Calculations on tetragonal tin(IV) fluoride (SnF₄) (No. 139) with r2SCAN+D4 yield an a of 4.069 angstrom and a lattice constant c of 7.774 angstrom. When it is measured, a = 4.048, c = 7.93 Å (SnF4 type). Calculations on tetragonal Na₃WO₄Cl (No. 129) with HSE06+D3 yield an a of 7.386 angstrom and a lattice constant c of 5.248 angstrom. In experiments on it, a = 7.518, c = 5.36 Å (293 K, diffraction). With DFT-HSE06, we obtain for cubic magnesium stannide an a of 6.761 angstrom. As measured, it has a = 6.777 Å (fluorite type (C1)). Calculations on L21 Cu₂MnAl with r2SCAN+rVV10 yield an a of 5.887 angstrom. Experimentally, it has a = 5.949 Å (L21, 298 K). With DFT-HSE06, we obtain for orthorhombic Ba₂BiFeS₅ (No. 62) an a of 12.219 angstrom, a cell length b of 8.903 angstrom and a lattice constant c of 9.037 angstrom. In experiments on it, a = 12.121, b = 8.913, c = 8.837 Å (293 K, diffraction, on the paper's own axes). Calculations on chalcopyrite zinc germanium arsenide with r2SCAN-L yield an a of 5.703 angstrom and a lattice constant c of 11.258 angstrom. Experiment gives it a = 5.67, c = 11.14 Å (chalcopyrite). Calculations on Ni4B3 (Pnma) with r2SCANh yield an a of 11.809 angstrom, a cell length b of 2.966 angstrom and a lattice constant c of 6.490 angstrom. Experiment gives Ni4B3 (Pnma) a = 11.954, b = 2.982, c = 6.568 Å (diffraction, on the paper's own axes). Calculations on monoclinic cobalt diphosphide (CoP₂) (No. 14) with B3LYP yield an a of 5.593 angstrom, a cell length b of 5.601 angstrom, a lattice constant c of 5.644 angstrom and a β of 114.68 deg. Experiment gives it a = 5.55, b = 5.54, c = 5.61 Å (powder, on the paper's own axes). Calculations on monoclinic chromium tetraphosphide (CrP₄) (No. 15) with DFT-PBE yield an a of 5.200 angstrom, a cell length b of 10.757 angstrom, a lattice constant c of 5.723 angstrom and a β of 110.42 deg. Experimentally, CrP4 (C2/c) has a = 5.191, b = 10.76, c = 5.771 Å (on the paper's own axes). With RPBE, we obtain for orthorhombic CsHoZnTe₃ (No. 63) an a of 4.506 angstrom, a cell length b of 17.935 angstrom and a lattice constant c of 11.899 angstrom. Measurements on it find a = 4.376, b = 16.721, c = 11.582 Å (153 K, diffraction, on the paper's own axes). Calculations on B2 ScPd with DFT-PBE yield an a of 3.315 angstrom. As measured, ScPd (Pm-3m) has a = 3.282 Å (CsCl type). With rVV10, we obtain for monoclinic KEuPSe₄ (No. 11) an a of 6.900 angstrom, a cell length b of 6.944 angstrom, a lattice constant c of 8.967 angstrom and a β of 107.79 deg. Measurements on it find a = 6.847, b = 6.952, c = 9.044 Å (crystal structure refinement, on the paper's own axes). With DFT-PBE, we obtain for Sr(OH)2 (Pnma) an a of 10.068 angstrom, a cell length b of 3.961 angstrom and a lattice constant c of 6.076 angstrom. With BLYP, we obtain for orthorhombic Cs₂CdGe₃Se₈ (No. 19) (remark: it relaxed far from the starting structure) an a of 8.107 angstrom, a cell length b of 14.781 angstrom and a lattice constant c of 18.681 angstrom. In experiments on it, a = 7.705, b = 12.682, c = 17.821 Å (293 K, diffraction, on the paper's own axes). Calculations on Ba3MgSb2O9 (P63/mmc) with r2SCAN+D4 yield an a of 5.842 angstrom and a lattice constant c of 14.422 angstrom. Measurements on it find a = 5.844, c = 14.409 Å (diffraction). Calculations on spinel-type potassium tetracyanocadmate with DFT-HSE06 yield an a of 12.974 angstrom. When K2Cd(CN)4 (Fd-3m) is measured, a = 12.84 Å (spinel). With r2SCAN+D4, we obtain for alpha-manganese molybdate an a of 10.448 angstrom, a cell length b of 9.438 angstrom, a lattice constant c of 7.123 angstrom and a β of 106.88 deg. In experiments on it, a = 10.469, b = 9.516, c = 7.143 Å (single crystal, single-crystal X-ray diffraction, on the paper's own axes). With DFT-PBEsol, we obtain for zircon-type yttrium arsenate an a of 7.056 angstrom and a lattice constant c of 6.277 angstrom. Measurements on it find a = 7.044, c = 6.248 Å (zircon). Calculations on cubic PrPt₂ (No. 227) with BLYP yield an a of 7.988 angstrom. When PrPt2 (Fd-3m) is measured, a = 7.711 Å (MgCu2 type). With MS2, we obtain for erlichmanite (osmium disulfide) an a of 5.617 angstrom. When OsS2 (Pa-3) is measured, a = 5.62 Å (pyrite type). Calculations on half-Heusler niobium iron antimonide with optB86b-vdW yield an a of 5.922 angstrom. When it is measured, a = 5.95 Å (half-Heusler). With r2SCANh, we obtain for orthorhombic Cs₂HgSn₃Se₈ (No. 19) an a of 8.048 angstrom, a cell length b of 13.118 angstrom and a lattice constant c of 18.737 angstrom. In experiments on Cs2HgSn3Se8 (P212121), a = 7.92, b = 12.666, c = 18.538 Å (293 K, diffraction, on the paper's own axes). Calculations on Pb2Nb2O3(SeO3)4 (C2/c) with PBE+D3 yield an a of 26.755 angstrom, a cell length b of 7.049 angstrom, a lattice constant c of 7.733 angstrom and a β of 94.08 deg. With r2SCAN+D4, we obtain for monoclinic Li₂MoO₃(TeO₃) (No. 14) an a of 5.361 angstrom, a cell length b of 12.973 angstrom, a lattice constant c of 8.399 angstrom and a β of 124.57 deg.